Calculated properties

EuB6 (Pm-3m, No. 221) | DFT (PBEsol) | lattice parameter along the a axis 4.126 angstrom; vs measured: a = 4.17 Å (cubic)
Ni2NbAl (Fm-3m) | r2SCAN+D3 | lattice parameter along the a axis 5.918 angstrom; vs measured: a = 5.97 Å